| Compound | Space group | Functional | Remark | Result | measured |
|---|---|---|---|---|---|
| hexagonal Sc<sub>2</sub>HfZn<sub>6</sub> | #191 | PET-OMAD-S (machine-learned potential) | - | elastic constant C44 50.83 GPa; Poisson's ratio (Hill average) 0.250; longitudinal speed of sound in a polycrystal 4.686 km/s; transverse speed of sound in a polycrystal 2.704 km/s; elastic Debye temperature 351.5 K | - |
| tetragonal ordered BeSe<sub>0.5</sub>Te<sub>0.5</sub> | #122 | SevenNet-l3i5 (machine-learned potential) | - | elastic constant C44 44.37 GPa; Poisson's ratio (Hill average) 0.243; longitudinal speed of sound in a polycrystal 4.733 km/s; transverse speed of sound in a polycrystal 2.759 km/s; elastic Debye temperature 334.3 K | - |
| tetragonal Y<sub>2</sub>Si<sub>2</sub>O<sub>7</sub> | #96 | SevenNet-0+D3(BJ) (machine-learned potential) | - | elastic constant C44 43.13 GPa; highest zone-centre vibration of the computed cell 1003 cm⁻¹; Poisson's ratio (Hill average) 0.312; longitudinal speed of sound in a polycrystal 7.414 km/s; transverse speed of sound in a polycrystal 3.873 km/s; elastic Debye temperature 558.8 K | Y2Si2O7 (C2/m): Poisson's ratio 0.32 |
| tetragonal ordered TaW<sub>0.5</sub>Mo<sub>0.5</sub> | #123 | PET-MAD-S 1.6 (machine-learned potential) | - | elastic constant C44 63.26 GPa; Poisson's ratio (Hill average) 0.341; longitudinal speed of sound in a polycrystal 4.123 km/s; transverse speed of sound in a polycrystal 2.025 km/s; elastic Debye temperature 264.1 K | - |
| Co2Al3 | R-3m | EAM (force field) | doubtful: it relaxed to a cell whose proportions differ from the given one's by over 8% | elastic constant C44 40.96 GPa; Poisson's ratio (Hill average) 0.296; longitudinal speed of sound in a polycrystal 5.686 km/s; transverse speed of sound in a polycrystal 3.061 km/s; elastic Debye temperature 419.8 K | - |
| rhombohedral Ba<sub>2</sub>AuO<sub>2</sub>Cl | #166 | PBEsol | - | elastic constant C44 11.91 GPa; Poisson's ratio (Hill average) 0.363; longitudinal speed of sound in a polycrystal 3.334 km/s; transverse speed of sound in a polycrystal 1.545 km/s; elastic Debye temperature 176.8 K | - |
| half-Heusler TaCoSn | - | PBEsol | - | elastic constant C44 81.22 GPa; Poisson's ratio (Hill average) 0.282; longitudinal speed of sound in a polycrystal 5.122 km/s; transverse speed of sound in a polycrystal 2.821 km/s; elastic Debye temperature 363.9 K | - |
| trigonal Sc<sub>2</sub>Ir<sub>3</sub>Zn | #164 | PET-OMat-S (machine-learned potential) | - | elastic constant C44 44.92 GPa; Poisson's ratio (Hill average) 0.351; longitudinal speed of sound in a polycrystal 4.321 km/s; transverse speed of sound in a polycrystal 2.069 km/s; elastic Debye temperature 275.7 K | - |
| trigonal TaNbVN<sub>3</sub> | #156 | PET-OMAD-S (machine-learned potential) | - | elastic constant C44 196.9 GPa; Poisson's ratio (Hill average) 0.225 | - |
| Cs2K2ZnBi2 | R-3m | SevenNet-0 (machine-learned potential) | - | elastic constant C44 0.64 GPa; highest zone-centre vibration of the computed cell 214.7 cm⁻¹; Poisson's ratio (Hill average) 0.356; longitudinal speed of sound in a polycrystal 1.586 km/s; transverse speed of sound in a polycrystal 0.750 km/s; elastic Debye temperature 66.82 K | - |
| tetragonal Nb<sub>4</sub>WGe<sub>3</sub> | #140 | PET-OMat-S (machine-learned potential) | - | elastic constant C44 73.04 GPa; Poisson's ratio (Hill average) 0.281; longitudinal speed of sound in a polycrystal 5.686 km/s; transverse speed of sound in a polycrystal 3.137 km/s; elastic Debye temperature 407.6 K | - |
| tetragonal Co<sub>3</sub>Cu | #123 | MEAM (force field) | - | elastic constant C44 84.82 GPa; Poisson's ratio (Hill average) 0.315; longitudinal speed of sound in a polycrystal 5.747 km/s; transverse speed of sound in a polycrystal 2.987 km/s; elastic Debye temperature 443.0 K | - |
| Co5NiCu | R3m | EAM (force field) | - | elastic constant C44 54.96 GPa; Poisson's ratio (Hill average) 0.329; longitudinal speed of sound in a polycrystal 5.354 km/s; transverse speed of sound in a polycrystal 2.706 km/s; elastic Debye temperature 403.6 K | - |
| rhombohedral Co<sub>3</sub>Cu<sub>4</sub> | #160 | MEAM (force field) | - | elastic constant C44 49.78 GPa; Poisson's ratio (Hill average) 0.342; longitudinal speed of sound in a polycrystal 5.423 km/s; transverse speed of sound in a polycrystal 2.658 km/s; elastic Debye temperature 393.1 K | - |
| tetragonal Mg<sub>5</sub>Ni | #123 | PET-OMat-S (machine-learned potential) | - | elastic constant C44 36.78 GPa; Poisson's ratio (Hill average) 0.268; longitudinal speed of sound in a polycrystal 5.381 km/s; transverse speed of sound in a polycrystal 3.031 km/s; elastic Debye temperature 372.4 K | - |
| rhombohedral ordered Cd<sub>0.75</sub>Zn<sub>0.25</sub>S<sub>0.75</sub>Te<sub>0.25</sub> | #160 | Stillinger-Weber (force field) | - | elastic constant C44 32.40 GPa; Poisson's ratio (Hill average) 0.267; longitudinal speed of sound in a polycrystal 4.592 km/s; transverse speed of sound in a polycrystal 2.590 km/s; elastic Debye temperature 290.9 K | - |
| tetragonal WPd<sub>2</sub>Ag | #123 | EAM (force field) | - | elastic constant C44 49.08 GPa; Poisson's ratio (Hill average) 0.381 | - |
| tetragonal TiW<sub>2</sub>Mn | #129 | MACE-MPA-0 (machine-learned potential) | - | elastic constant C44 74.41 GPa; Poisson's ratio (Hill average) 0.343 | - |
| tetragonal Cu<sub>2</sub>ZrF<sub>8</sub> | #97 | SevenNet-l3i5 (machine-learned potential) | - | elastic constant C44 31.58 GPa; Poisson's ratio (Hill average) 0.263 | - |
| trigonal Hf<sub>6</sub>CN<sub>2</sub> | #162 | PET-OMAD-S (machine-learned potential) | - | elastic constant C44 58.98 GPa; Poisson's ratio (Hill average) 0.275; longitudinal speed of sound in a polycrystal 4.453 km/s; transverse speed of sound in a polycrystal 2.480 km/s; elastic Debye temperature 330.1 K | - |
| Ba3Lu2O6 | I4/mmm | MACE-MPA-0+D3(BJ) (machine-learned potential) | - | elastic constant C44 34.01 GPa; Poisson's ratio (Hill average) 0.337; longitudinal speed of sound in a polycrystal 4.382 km/s; transverse speed of sound in a polycrystal 2.174 km/s; elastic Debye temperature 277.1 K | - |
| rhombohedral YScSe<sub>2</sub> | #160 | PET-OMat-S (machine-learned potential) | - | elastic constant C44 59.01 GPa; Poisson's ratio (Hill average) 0.267; longitudinal speed of sound in a polycrystal 5.002 km/s; transverse speed of sound in a polycrystal 2.822 km/s; elastic Debye temperature 331.3 K | - |
| tetragonal Mg<sub>2</sub>Y | #141 | MEAM (force field) | - | elastic constant C44 25.16 GPa; Poisson's ratio (Hill average) 0.312 | - |
| tetragonal V<sub>5</sub>Ga<sub>2</sub>Si | #140 | PET-MAD-S 1.6 (machine-learned potential) | - | elastic constant C44 88.46 GPa; Poisson's ratio (Hill average) 0.254 | - |
| rhombohedral Cs<sub>4</sub>BeP<sub>2</sub> | #166 | PBE0+SOC | - | elastic constant C44 4.97 GPa; Poisson's ratio (Hill average) 0.301; longitudinal speed of sound in a polycrystal 2.605 km/s; transverse speed of sound in a polycrystal 1.389 km/s; elastic Debye temperature 134.2 K | - |
| LiFeTi2O6 | R3 | MACE-MPA-0 (machine-learned potential) | not the ground state | elastic constant C44 46.63 GPa; Poisson's ratio (Hill average) 0.302; longitudinal speed of sound in a polycrystal 7.314 km/s; transverse speed of sound in a polycrystal 3.894 km/s; elastic Debye temperature 593.0 K | - |
| tetragonal Cd<sub>4</sub>AsSe<sub>2</sub>I | #121 | PET-OMat-S+D3(BJ) (machine-learned potential) | - | elastic constant C44 15.00 GPa; Poisson's ratio (Hill average) 0.373; longitudinal speed of sound in a polycrystal 3.173 km/s; transverse speed of sound in a polycrystal 1.429 km/s; elastic Debye temperature 152.8 K | - |
| Zr2TiNi | P4mm | EAM (force field) | doubtful: it relaxed to a cell whose proportions differ from the given one's by over 8% | elastic constant C44 68.55 GPa; Poisson's ratio (Hill average) 0.344; longitudinal speed of sound in a polycrystal 4.932 km/s; transverse speed of sound in a polycrystal 2.406 km/s; elastic Debye temperature 306.5 K | - |
| rhombohedral Zr<sub>2</sub>TiVN<sub>4</sub> | #160 | PET-OMAD-S (machine-learned potential) | - | elastic constant C44 182.7 GPa; Poisson's ratio (Hill average) 0.270; longitudinal speed of sound in a polycrystal 8.055 km/s; transverse speed of sound in a polycrystal 4.523 km/s; elastic Debye temperature 688.7 K | - |
| tetragonal Sc<sub>4</sub>BiSe<sub>3</sub> | #139 | PET-OMat-S (machine-learned potential) | - | elastic constant C44 20.19 GPa; highest zone-centre vibration of the computed cell 267.0 cm⁻¹; Poisson's ratio (Hill average) 0.294; longitudinal speed of sound in a polycrystal 4.493 km/s; transverse speed of sound in a polycrystal 2.425 km/s; elastic Debye temperature 285.9 K | - |
| trigonal AlBPSb | #156 | HSE06 | - | elastic constant C44 48.08 GPa; Poisson's ratio (Hill average) 0.221; longitudinal speed of sound in a polycrystal 6.671 km/s; transverse speed of sound in a polycrystal 3.992 km/s; elastic Debye temperature 490.0 K | - |
| trigonal NaRhS<sub>2</sub> | #164 | HSE06 | - | elastic constant C44 29.62 GPa; Poisson's ratio (Hill average) 0.272; longitudinal speed of sound in a polycrystal 5.413 km/s; transverse speed of sound in a polycrystal 3.032 km/s; elastic Debye temperature 385.6 K | - |